DFT results

- Tl2MgGeS4 (I-42m, No. 121): evGW0@PBEsol calculated band gap 1.7 eV
- Li4HgP2 (R-3m, No. 166): PBE0 calculated smallest direct gap 2.829 eV
- RbAuH2I4 (I222, No. 23): DFT-HSE06 energy of formation -0.5 eV/atom
- K3NbSeTe3 (R3m): DFT-PBEsol (remark: without LO-TO splitting) top optical phonon 312 cm-1
- Na5PS (P4/mmm): SevenNet-l3i5 (machine-learned potential) elastic constant C44 21.13 GPa, Poisson's ratio (Hill average) 0.241, longitudinal speed of sound in a polycrystal 5.112 km/s, transverse speed of sound in a polycrystal 2.985 km/s, elastic Debye temperature 350.6 K
- CsNO2 (Imm2): DFT (LDA) energy of formation -1.2 eV/atom; vs experiment: CsNO2 (cubic, Pm-3m): formation enthalpy -369.4 kJ/mol, or -0.9571 eV/atom (298 K)
- V3Cu (Cmmm, No. 65), at 10 GPa: PET-OMat-S (machine-learned potential) volume 12 Å³/atom
- β-WB (Cmcm), +1% uniaxial strain along [001]: optB88-vdW volume 11 Å³/atom; vs experiment: unstrained WB (I41/amd): volume 10.27 Å³/atom (diffraction)
- LiCaN (P42/mmc, No. 131): PET-MAD-S 1.6 (machine-learned potential) shear modulus (Hill average) 41.27 GPa, Young's modulus (Hill average) 102.8 GPa, elastic constant C11 147.7 GPa, elastic constant C12 29.75 GPa, elastic constant C13 31.68 GPa, elastic constant C33 126.9 GPa
- HfGeO4 (I-4m2, No. 119): HSE06+BSE binding energy of the lowest direct exciton 0.684 eV, energy of the lowest bright exciton 4.495 eV, refractive index at 589 nm with excitons 2.035
- Hf2SiC (P63/mmc, No. 194): DFT-PBEsol lowest optical phonon at the zone centre (negative if imaginary) 65.01 cm⁻¹
- MnGa (P213, No. 198), at 15 GPa: DFT-r2SCAN lowest optical phonon at the zone centre (negative if imaginary) 81.26 cm⁻¹
- Sc6AlN7 (Immm, No. 71), ε_biax = -0.8% in the (001) plane: PET-OMAD-S (machine-learned potential) volume 11 Å³/atom
- chalcopyrite GaAs0.5P0.5 (I-42d, No. 122): DFT-HSE06 volume 22 Å³/atom
- Fe2GeS4 (I-42m): PET-OMat-S (machine-learned potential) (remark: without LO-TO splitting) top optical phonon 334 cm-1
- MgBeZnSe3 (P3m1, No. 156): DFT-r2SCAN hole mass (harmonic mean over directions) 0.386 m_e